At the r²SCAN level, a sheet of NaF2 shows a mean nearest-neighbour distance of 2.091 Å, a z_max − z_min of the atomic positions of 0.000 Å, a cell parameter a of 4.103 Å, a unit-cell edge length b of 7.644 Å and an average Na-site bond length (4 nearest neighbors) of 2.169 Å.
According to PW91, MoSSe (P-6m2) (P-6m2 ordering, 5% unlike pairs) (remark: doubtful: it includes the strain energy of another functional's geometry) has an energy relative to the P3m1 ordering of 0.036 meV atom⁻¹.
Experimentally, PbF4 (I4/mmm) has a volume of 14.48 Å³/atom (diffraction). At the r2SCAN+D3(BJ) level, PbF4 (I4/mmm) shows a volume of 14.2 Å³ per atom.
According to revPBE, Li2InPb (Fm-3m) (remark: doubtful) has a D(E) averaged from about 0.2 eV below to about 0.2 eV above E_F of 0.412 states/eV per atom and a Fermi-surface average of v_F of 10.60 10⁵ m/s.
At the PBEsol level, ordered AlP0.5As0.5 (R3m) shows a lowest optical-branch frequency at the BZ center (negative for an imaginary mode) of 85.14 cm^-1 and a mean electronic dielectric constant ε_∞ of 8.903.
According to PBEsol, WVO5 (I4mm) (fixed SnWO5 cell) has a mean nearest-neighbour distance of 1.902 Å and an average V-site bond length (5 nearest neighbors) of 1.923 Å.
According to r²SCAN, Al3AsSb2 (I-4m2) has a volume of 27.2 Å³ per atom.
According to PBEsol, VCa2N3 (C2/c) ((001) biaxial strain, ε = +2.25%) has a lowest optical-branch frequency at the BZ center (negative for an imaginary mode) of 77.68 cm^-1, a mean electronic dielectric constant ε_∞ of 7.003 and an isotropically averaged refractive index n(λ → ∞) of 2.646.
At the PBEsol level, TiSiO4 (F-43m) shows a Poisson's ratio (Hill) of 0.397, a longitudinal sound speed in the polycrystalline material of 8.937 km/s, a v_t (polycrystal) of 3.695 km/s and a θ_D from the mean sound velocity of 454.1 K.
According to PET-OMat-S (machine-learned potential), In2YAlN4 (Pm) has a ΔE_f of -0.62 eV/atom.
According to PBEsol, SnHfSi2O8 (I-4m2) ((110) biaxial strain, ε = +2%) has an E(ε) − E(0) of 8.228 meV atom⁻¹ and a half-trace of the in-plane stress tensor (compression negative) of 6.068 GPa.
At the HSE06@PBE level, Pb6SeTe5 (C2/m) shows a calculated E_g^dir of 1.076 eV.
According to PBEsol, Cr3Mn3Zn2C2 (P-4m2) has a magnetization M of 1.09 μB per atom.
At the PBE level, Pd6Ge2Si (P-62m) shows a D(E) averaged from about 0.2 eV below to about 0.2 eV above E_F of 0.259 states/eV per atom.
According to WC, GaInSe3 (P6_3/mmc) (fixed InGaS3 cell) (remark: doubtful) has a D(E) averaged from about 0.2 eV below to about 0.2 eV above E_F of 0.022 states/eV per atom.
In the lab, WS2 (P63/mmc) shows a Young's modulus of 302.4 GPa (monolayer). At the PBE level, WS2 (Fd-3m) shows a D(E) averaged from about 0.4 eV below to about 0.4 eV above E_F of 0.527 states/eV per atom, a polycrystalline shear modulus in the Voigt-Reuss-Hill approximation of 50.26 GPa, a Young's modulus (Voigt–Reuss–Hill average) of 124.1 GPa, a C11 of 139.3 GPa, a C12 of 47.48 GPa and a C44 of 53.37 GPa.